According to optB86b-vdW, Hf₃Te₂ (I4/mmm, no. 139) has a mean atomic volume of 24.5 A^3/atom.
At the r²SCAN+U level, Mn2TiO4 (P4322) shows a mean atomic volume of 11.7 A^3/atom. When it is measured, the volume is 11.64 Å³/atom (diffraction).
At the HSE06 level, Mg₇PdV₈O₁₆ (P-1, no. 2) shows a mean atomic volume of 9.8 A^3/atom.
At the r²SCAN+rVV10 level, Sc₆Se₂S₃ (C2/m, no. 12) shows a mean atomic volume of 19.6 A^3/atom.
According to r²SCAN+U, LiTi2O4 (P-1) has a mean atomic volume of 10.7 A^3/atom. In experiments on LiTi2O4 (Fd-3m), the volume is 10.55 Å³/atom (diffraction).
According to r²SCANh, GaTi15O32 (P-4m2) has a mean atomic volume of 11.3 A^3/atom.
According to r²SCAN+rVV10, ThNbGe2 (Pnma) has a mean atomic volume of 21.0 A^3/atom.
According to r2SCAN, Co₃Ni (P6₃/mmc, no. 194) has a mean atomic volume of 10.6 A^3/atom.